| formula | space group | method | result | measured |
|---|---|---|---|---|
| zirconium dioxide (ZrO₂) | P4₂/nmc | a photodiode's simulation (drift-diffusion, with HSE06's gap and AMSET on r²SCAN's bands) | photodetector bandwidth 4.38 GHz; bandwidth-efficiency product 4.38 GHz; photodiode saturation current density 2870.1 A/cm²; QE at 193 nm 100 % | - |
| In₂Ga₃O₆N | Imm2 | r2SCAN | E_form -1.7 eV/atom | - |
| LiBaGaP₂(116) surface | I4̄m2 | r2SCAN | surface energy per unit area 0.6 J/m2 | - |
| Na₃CaFe₂(PO₄)₃ | R3̄c | r²SCAN+U | E_form -2.5 eV/atom | - |
| lanthanum oxybromide (LaOBr) | P4/nmm | DD-r²SCANH with spin-orbit coupling | calculated Eg 6.1 eV | optical gap 5.35 eV (powder, diffuse reflectance edge) |
| TlAuGeTe3 | Cmcm | r2SCAN | calculated Eg 0.0 eV | - |
| Cs6Cu2Si2Te7Se | Pm | r2SCAN | E_form -0.8 eV/atom | - |
| Rb₄SnO₄ | P2₁/c | r2SCAN | atomic volume 23 Å3/atom | Rb4SnO4 (P-1): volume 22.45 Å³/atom (293 K, diffraction) |